DFT results

WC gives Ti<sub>2</sub>WC<sub>2</sub> (No. 127) (remark: doubtful: it includes the strain energy of another functional's geometry) a heat of formation of -0.44 eV atom⁻¹. PET-OMat-S (machine-learned potential) gives TiCo<sub>2</sub>Al<sub>2</sub> (No. 160) a heat of formation of -0.18 eV atom⁻¹. DFT (r2SCAN) predicts that ZrIrSi (No. 62) has a heat of formation of -1.20 eV atom⁻¹. DFT (PBEsol) gives Y<sub>3</sub>CuO (No. 127) a heat of formation of -1.26 eV atom⁻¹. optB88-vdW predicts that Ru<sub>3</sub>Ga<sub>2</sub>B<sub>2</sub> (No. 65) has a heat of formation of -0.13 eV atom⁻¹. r2SCAN+rVV10 gives Ti<sub>2</sub>Co<sub>5</sub>NiAl<sub>4</sub> (No. 139) a heat of formation of -0.49 eV atom⁻¹. DFT (PBEsol) predicts that Cs<sub>2</sub>LiFeCl<sub>6</sub> (No. 225) (remark: not the ground state) has a heat of formation of -1.53 eV atom⁻¹. PET-MAD-S 1.6 (machine-learned potential) gives SrLiSeF (No. 129) a heat of formation of -2.75 eV atom⁻¹. DFT (PBEsol) gives Cd<sub>7</sub>S<sub>2</sub>Se<sub>2</sub>Te<sub>3</sub> (No. 160) a heat of formation of -0.46 eV atom⁻¹. DFT (PBEsol) predicts that MgCdZn<sub>2</sub>O<sub>4</sub> (No. 156) has a heat of formation of -1.65 eV atom⁻¹. DFT (PBEsol) gives GaAlBi<sub>2</sub> (No. 25) a heat of formation of 0.09 eV atom⁻¹. MS-B86bl gives Eu<sub>2</sub>Au<sub>4</sub>GaGe<sub>3</sub> (No. 115) (remark: doubtful: it includes the strain energy of another functional's geometry) a heat of formation of -0.65 eV atom⁻¹. MACE-MPA-0 (machine-learned potential) predicts that IrGe (No. 198) has a heat of formation of -0.16 eV atom⁻¹. Experiment gives IrGe (Pnma) a formation enthalpy of -66.21 kJ/mol, or -0.3431 eV/atom (direct synthesis calorimetry). DFT (PBEsol) gives Ga<sub>6</sub>BAs<sub>7</sub> (No. 160) a heat of formation of -0.18 eV atom⁻¹. hybrid DFT (HSE06) predicts that HfNiAgAl (No. 216) has a heat of formation of -0.15 eV atom⁻¹. mBEEF gives SnGe<sub>5</sub>S<sub>6</sub> (No. 10) (remark: doubtful: it includes the strain energy of another functional's geometry) a heat of formation of -0.12 eV atom⁻¹. mBEEF predicts that Mn<sub>2</sub>FePtNi<sub>2</sub> (No. 99) (remark: doubtful: it includes the strain energy of another functional's geometry) has a heat of formation of -0.29 eV atom⁻¹. DFT (r2SCAN) predicts that HfV<sub>2</sub>SiC<sub>4</sub> (No. 156) has a heat of formation of -0.14 eV atom⁻¹. DFT (r2SCAN) gives perovskite cadmium titanium oxide (No. 62) a heat of formation of -2.55 eV atom⁻¹. As measured, CdTiO3 (phase not stated) has a formation enthalpy of -1231.8 kJ/mol (298 K). hybrid DFT (HSE06) predicts that InGa<sub>2</sub>Sb<sub>3</sub>As<sub>6</sub> (No. 156) (remark: doubtful: it includes the strain energy of another functional's geometry) has a heat of formation of -0.06 eV atom⁻¹. DFT (r2SCAN) gives KCuBi<sub>2</sub>O<sub>2</sub>Se<sub>2</sub> (No. 115) a heat of formation of -0.66 eV atom⁻¹. DFT (LDA) predicts that NiAuPd<sub>3</sub>In (No. 187) (remark: doubtful: it includes the strain energy of another functional's geometry) has a heat of formation of -0.14 eV atom⁻¹. rev-vdW-DF2 predicts that C<sub>3</sub>Te<sub>8</sub> (No. 2) has a heat of formation of 0.58 eV atom⁻¹. hybrid DFT (HSE06) predicts that PtAg<sub>2</sub>Sn<sub>4</sub> (No. 12) has a heat of formation of -0.18 eV atom⁻¹.